First-principles data

PBE run on MnCu7Sb4 (Amm2), uniaxial strain ∥ [001]: -1% finished: DOS within ~0.4 eV of EF = 0.396 states/eV per atom, electron spin polarization in an energy window around EF = -15.15 %, maximum spin magnetic moment on a single atom = 3.139 μB, E_strained − E_unstrained = 0.523 meV/atom, σ (uniaxial, tension positive) = -0.963 GPa
LDA run on SnGe6Pb (P3m1), +2.25% biaxial strain in the (0001) plane finished: strain perpendicular to the (0001) plane = -1.235 %
PBE+U run on GdCuS2 (P21/c) finished: heat of formation = -1.61 eV/atom
rVV10 run on IrCo3Si4 (R3), uniaxial strain ∥ [0001]: +2% finished: E_strained − E_unstrained = 4.001 meV/atom, σ (uniaxial, tension positive) = 5.303 GPa
PBEsol run on NbW7 (P2/m) finished: DOS within ~0.2 eV of EF = 0.419 states/eV per atom
GFN1-xTB (tight binding) run on As2InB3N6 (P3m1), at 8 GPa finished: average volume per atom = 10.7 A^3/atom
revTPSS run on HfMoS4, sheet finished: theoretical E_gap = 0.00 eV
PBEsol run on zinc-blende NbN (F-43m) finished: heat of formation = -0.87 eV/atom [lab value: NbN (phase not stated): formation enthalpy -236.4 kJ/mol (298.15 K)]
HSE06@PBE run on ordered Sn0.2Ge0.8Te (Cm) finished: theoretical E_gap = 0.62 eV
Tersoff (force field) run on Ge3Si (P3m1), -1.2% uniaxial strain along [1-100] finished: average volume per atom = 21.8 A^3/atom
PBEsol run on Ag2Cu3Se4 (P-43m), (001)-plane biaxial strain: +0.8% (remark: doubtful) finished: DOS within ~0.2 eV of EF = 0.731 states/eV per atom
PBEsol run on Si2GeO6 (C222) finished: average volume per atom = 14.6 A^3/atom
PBEsol run on Ti2CN (Cm) finished: heat of formation = -1.47 eV/atom
PBE run on cubic BaFeO3 (Pm-3m), spin-polarized, FM finished: average volume per atom = 12.4 A^3/atom [lab value: BaFeO3 (R3m): volume 13.08 Å³/atom (293 K, diffraction)]
PBE run on MgCdZn6S8 (P-42m) finished: heat of formation = -0.85 eV/atom
AM05 run on Tl2Te5 (I4/m) finished: average volume per atom = 35.1 A^3/atom
LDA run on alpha-domeykite (Cu3As) finished: average volume per atom = 13.0 A^3/atom [lab value: volume 13.91 Å³/atom (diffraction)]
SevenNet-0 (machine-learned potential) run on Mg2Hg2SeTe3 (Pm) finished: average volume per atom = 34.0 A^3/atom
PBE run on Ti4FeIr2Ni (R-3m) finished: magnetic moment = 0.07 μB/atom
PBE run on Fe2RuPd2Ni3 (Pmm2), (010)-plane biaxial strain: -0.75% finished: lattice constant a = 3.700 Å, b lattice parameter = 3.837 Å, c-axis lattice parameter = 7.149 Å, crystallographic density Dx = 9.844 g/cm^3, ⟨dNN⟩ = 2.514 Å, minimum distance from Ni to its nearest neighbors = 2.458 Å
PET-OMat-S (machine-learned potential) run on Cu3Al2 (C2/m), +1.5% biaxial strain in the (001) plane, other dimensions held finished: E_strained − E_unstrained = 4.659 meV/atom, average in-plane stress (σxx + σyy)/2 (tensile > 0) = 3.699 GPa
rev-vdW-DF2 run on ZrPtS2Se2 (P2/m) finished: electron band mass = 0.44 m0
PET-OMAD-S (machine-learned potential) run on NiAs-type SnCu (P6_3/mmc), uniaxial strain ∥ [0001]: +0.75% finished: average volume per atom = 18.3 A^3/atom [lab value: unstrained SnCu (P63/mmc): volume 19.33 Å³/atom (diffraction)]
HSE06@PBE run on rock-salt MgS (Fm-3m), +3% (001) biaxial strain, out-of-plane dimension fixed finished: theoretical min. direct gap = 4.217 eV
PBE+D3(BJ) run on Al2NP (R3m) finished: min. optical phonon freq. at Γ (imag. as negative) = 150.0 cm^-1
PBEsol run on Te2MoO9 (Cmmm) finished: electron band mass = 0.36 m0
rev-vdW-DF2 run on WMo3O8 (P-6m2) finished: heat of formation = -2.08 eV/atom
PBEsol run on Cr3MnSe4 (P2/m) (remark: not the ground state) finished: ⟨dNN⟩ = 2.573 Å, b lattice parameter = 3.702 Å, c-axis lattice parameter = 6.417 Å, lattice parameter β (conventional cell) = 90.05 degrees, average distance from the Se site to its 6 nearest neighbors = 2.588 Å
PBE0 run on ordered Hf0.5Ti0.5O2 (P2_1/m) finished: theoretical E_gap = 5.93 eV [lab value: Hf0.5Ti0.5O2 (orthorhombic, Pbcn): optical gap 3.42 eV (film, annealed, indirect allowed transition, XPS Hf:Ti 0.38:0.62, optical absorption)]
PBE run on ordered Cd0.75Hg0.25Te (P-43m), at p = 2 GPa finished: theoretical min. direct gap = 0.456 eV [lab value: Cd0.75Hg0.25Te (alloy, F-43m): optical gap 1.15 eV (film, electrodeposited as x = 0.72, annealed at 300 C with Hg loss, optical absorption)]
GFN1-xTB (tight binding) run on wurtzite InN (P63mc), +1.2% shear strain between [0001] and [1-100] (remark: without LO-TO splitting) finished: highest optical phonon frequency at Γ = 432 cm^-1 [lab value: InN (F-43m): highest zone-centre phonon 457 cm⁻¹ (film, Raman scattering)]
SevenNet-l3i5 (machine-learned potential) run on La2LuScO6 (P-6m2) finished: G_VRH = 56.68 GPa, isotropic Young's modulus in the Voigt–Reuss–Hill (VRH) scheme = 148.4 GPa, C11 = 204.4 GPa, C12 = 106.8 GPa, C13 = 91.29 GPa, C33 = 184.7 GPa